Measurements on WSe2 (2H, P63/mmc) find a C44 of 18.6 GPa (few layers, 300 K, Raman spectroscopy with linear chain analysis). When tungsten(IV) selenide (P6₃/mmc) (on the lattice of WS2) is calculated with PET-MAD-S 1.6+D3(BJ) (machine-learned potential), the elastic stiffness coefficient c44 is 19.91 GPa and the Voigt-Reuss-Hill Poisson ratio ν_VRH is 0.299.
When ordered In₀.₅Ga₀.₅Te (P6̄m2) (-0.8% biaxial strain in the (0001) plane) is calculated with r2SCANh, the calculated band gap is 0.86 eV.